Calculated properties

At the r2SCAN+rVV10 level, Cs2AgBiCl6 (caesium silver bismuth chloride) in P-3m1 shows a volume of 30.5 Å³ per atom. In experiments on Cs2AgBiCl6 (Fm-3m), the volume is 31.43 Å³/atom (293 K, diffraction).
At the r2SCAN+rVV10 level, NaLi3I4 in R-3m (remark: without LO-TO splitting) shows a highest zone-center phonon of 298 cm⁻¹.
According to HSE06, CaSnTeO6 in P312 has a volume of 13.5 Å³ per atom.
At the r2SCAN level, LiTaF6 (lithium hexafluorotantalate) in R-3 shows an electronic permittivity of 2.13, a lowest optical vibration at Γ of 81 cm⁻¹ and a highest vibration at Γ, with the longitudinal shift of 702 cm⁻¹.
At the PBE level, In3VSe4 in I-43m shows a formation energy of -0.47 eV per atom.
At the HSE06 level, LiGaH4 (lithium tetrahydrogallate) in I41/a shows a calculated band gap of 4.75 eV.
According to r2SCAN, cubic perovskite CsCaCl3 in Pm-3m has a depth of absorption at 30.4 nm by TDDFT of 58.5 nm, a depth of absorption at 58.4 nm by TDDFT of 11.7 nm, a reflectance at 30.4 nm by TDDFT of 0.63 %, a reflectance at 58.4 nm by TDDFT of 9.2 % and a depth of absorption at 30.4 nm over that at 58.4 nm of 5.0.
At the PBE, from the optical spectrum level, KSrTa2O6 in P4/mmm (wavelength: 633, thickness: 10) shows a plasma energy of the free electrons of 3.78 eV.
At the r2SCAN+rVV10 level, Cd2PCl2 in P21/c shows a formation energy of -0.92 eV per atom.
At the r2SCAN level, Sr3ZnTa2O9 (strontium zinc tantalate) in P-3m1 shows an electronic permittivity by r2SCAN of 4.21.
According to Boltzmann equation in PET-MAD, on a structure that the potential relaxed and DFT didn't, Na3AgSn2O6 in C2/m (temperature: 300) has a share of the lattice thermal conductivity that is tunnelling between modes at 300 K by the Boltzmann equation in a learned potential of 7 %, a share of the heat-carrying phonons' scattering that is by four-phonon collisions at 300 K by the Boltzmann equation in a learned potential of 8 % and a free path beyond which half of the heat is carried at 300 K by the Boltzmann equation in a learned potential of 12.9 nm.
According to PBE, HfNiSb in Pnma has a formation energy of -0.50 eV per atom.